When InGaAlPTe3 [Cm, no. 8] is calculated with PET-OMat-S (machine-learned potential), the average volume per atom is 30.4 A^3/atom. We ran HSE06 on SrAu2MgSn [I-4m2, no. 119] and found that its average volume per atom is 24.5 A^3/atom. We ran r²SCAN on W6MoRh [Cmmm] and found that its average volume per atom is 15.6 A^3/atom. When MgAuZn2Se4 [I-42m, no. 121] (-1.2% biaxial strain in the (001) plane) is calculated with BLYP, the average volume per atom is 26.8 A^3/atom. We ran MS1 on RuCuGa2 [P4/mmm, no. 123] and found that its average volume per atom is 13.2 A^3/atom. When LaGaSi [P-6m2, no. 187] is calculated with r²SCAN (remark: doubtful: two programs disagree under PBEsol), the average volume per atom is 22.5 A^3/atom. When 15R-ZnS [R3m] (+1.5% biaxial strain in the (0001) plane) is calculated with LDA, the average volume per atom is 19.1 A^3/atom. Experimentally, unstrained ZnS (15-layer polytype, R3m) has a volume of 19.85 Å³/atom (diffraction). When Sc2RuCo [Fm-3m] is calculated with LDA, the average volume per atom is 14.7 A^3/atom. We ran SevenNet-0+D3(BJ) (machine-learned potential) on Pb2OFI [Cmme, no. 67] and found that its average volume per atom is 23.4 A^3/atom. We ran rVV10 on SnSeS4 [P2/m, no. 10] and found that its average volume per atom is 22.7 A^3/atom. When CuZn2AlS4 [I-4, no. 82] is calculated with r²SCAN, the average volume per atom is 18.9 A^3/atom. When BaPbCdO2Cl2 [Cm] is calculated with GGA-PBEsol, the average volume per atom is 22.4 A^3/atom.